YCl3 (space group P6_3/m) / PBE (remark: doubtful: it relaxed to a cell whose proportions differ from the given one's by over 8%) / Γ-point frequency of the computational cell's topmost phonon branch 264.6 cm⁻¹
Li3Ga2 (0001) (space group R-3m), 4.6 Å thin film / PBEsol / work function φ 2.80 eV
TiSSe (space group P63mc), sheet, 4 layers / PBE+D3(BJ) (remark: doubtful) / ionization potential 5.84 eV
CoNiAs2 (space group P-3m1), (11-20) surface, 3.6 Å film / MACE-MPA-0 (machine-learned potential) / γ_surf 0.74 J/m^2
RuCoGeSi (space group P21) / r2SCAN / density of states within about 0.2 eV of the Fermi energy 0.091 states/eV per atom / near-E_F spin polarization 22.18 % / maximum local spin moment 1.058 μB
Hf3S5Se (space group P3m1), As atom occupying a S lattice site (site 1 of 5), 1 out of 20 / PET-OMat-S+D3(BJ) (machine-learned potential) / energy of substitution 2.82 eV
B4N3P (010) (space group Cm), 6.8 Å thin film / LDA / ionization potential 5.93 eV
Ge2SSe (space group Pmc21), sheet, 2 layers / HSE06 (remark: doubtful) / conduction band minimum below the vacuum level 3.19 eV
hexagonal La2O2S (10-11) (space group P-3m1), 6.2 Å thin film / r2SCAN / conduction band minimum below the vacuum level 1.46 eV
MgAgSb (space group I-4m2), S atom occupying a Sb lattice site, (001)-oriented, in-plane biaxial strain of +1.2%, 1 of 8 sites doped / r²SCAN+rVV10 (remark: doubtful: it includes the strain energy of another functional's geometry) / energy of substitution 0.12 eV
1T-Sc2CCl2 (space group P-3m1) / r²SCAN+rVV10 / computed smallest direct gap 1.412 eV
α-quartz GeO2 (space group P3121), (0001) surface, 7.7 Å film / PBE0@PBE / computed energy gap 5.10 eV [lab value: bulk GeO2 (hexagonal, quartz type, P3121): band gap 6.6 eV]
rhombohedral GeSe, ultrathin sheet, 1-layer-thick film / rev-vdW-DF2 / formation enthalpy -0.10 eV/atom
Pt2Si3 (11-20) (space group P6_3/mmc), 7.9 Å thin film / PBE / γ_surf 1.19 J/m^2
monoclinic CoGe (space group C2/m) / PET-OMat-S (machine-learned potential) / formation enthalpy -0.22 eV/atom
Hf4TiCrN6 (space group Cmmm) / PET-OMat-S (machine-learned potential) / transverse wave speed c_T in a polycrystalline solid 3.554 km s⁻¹ / Debye temperature Θ_D from the average sound velocity 527.9 K
PbCdS2 (11-20) (space group R-3m), 4.0 Å thin film / PBE+D3 / ionization potential 4.97 eV
ordered Zr0.25Ti0.75N (space group Cmmm) / SevenNet-0 (machine-learned potential) / volume per atom 10.4 Å^3/atom
SnMoSe4 (space group P-6m2), Sb atom occupying a Sn lattice site, 1 out of 4 / LDA / density of states within about 0.4 eV of the Fermi energy 0.329 states/eV per atom
Ga2TeSe (space group P-3m1) / HSE06@PBE / computed energy gap 1.00 eV [lab value: GaTe0.5Se0.5 (alloy, monoclinic, C2/m): band gap 1.8 eV (nanostructure, photoluminescence)]
In2TaVO8 (space group Amm2) / PET-OMAD-S (machine-learned potential) / Voigt–Reuss–Hill shear modulus 38.25 GPa / Hill-averaged Young's modulus 98.16 GPa / Γ-point frequency of the computational cell's topmost phonon branch 922.0 cm⁻¹ / mixing enthalpy with respect to Cmcm InVO4 and Cmcm InTaO4 8.432 meV per atom
ScInO3 (0001) (space group R-3), 14.2 Å thin film / LDA / average nearest-neighbour interatomic distance 2.041 Å / film thickness (nucleus to nucleus) 12.07 Å / shortest interatomic distance d_min 1.967 Å
Na5ReO6 (space group C2/m) / PBEsol / volume per atom 12.0 Å^3/atom [lab value: volume 10.83 Å³/atom (diffraction)]
TaMoN (space group P4/nmm) / PET-MAD-S 1.6 (machine-learned potential) / volume per atom 12.4 Å^3/atom [lab value: volume 12.34 Å³/atom (diffraction)]
Hf2NbTa2C5 (space group Imm2) / r2SCAN / density of states within about 0.4 eV of the Fermi energy 0.270 states/eV per atom
ordered Mg0.75Cd0.25S0.25Se0.25Te0.5 (space group Pmm2) / LAK (remark: doubtful) / harmonic average of the effective mass of holes over crystal directions 0.485 m_0
PtSeTe (11-20) (space group P3m1), 9.8 Å thin film / PW91 / density of states within about 0.2 eV of the Fermi energy 0.280 states/eV per atom
Ti2CN (space group R-3m), neutral vacancy on the Ti sublattice (next to 6 C), relative to the pure elements, supercell of 32 atoms / rev-vdW-DF2 (remark: doubtful: it includes the strain energy of another functional's geometry) / E_form 7.85 eV
W2S3Se, neutral Se-on-S antisite (site 2 of 3) in a sheet, 36-atom cell / HSE06@PBE (remark: doubtful) / ionization potential 5.50 eV
TiO2 (001) (space group Pnma), 13.5 Å thin film / LDA+U / ionization potential 6.63 eV [lab value: TiO2 (P42/mnm): ionisation energy 7.57 eV (single crystal, (001) face, UPS work function plus XPS valence-band edge)]
Li2SrPbN2 (space group Fmmm) / PET-OMat-S (machine-learned potential) / volume per atom 17.8 Å^3/atom
Ag2In5 (space group C2/m) / PET-MAD-S 1.6 (machine-learned potential) / formation enthalpy 0.02 eV/atom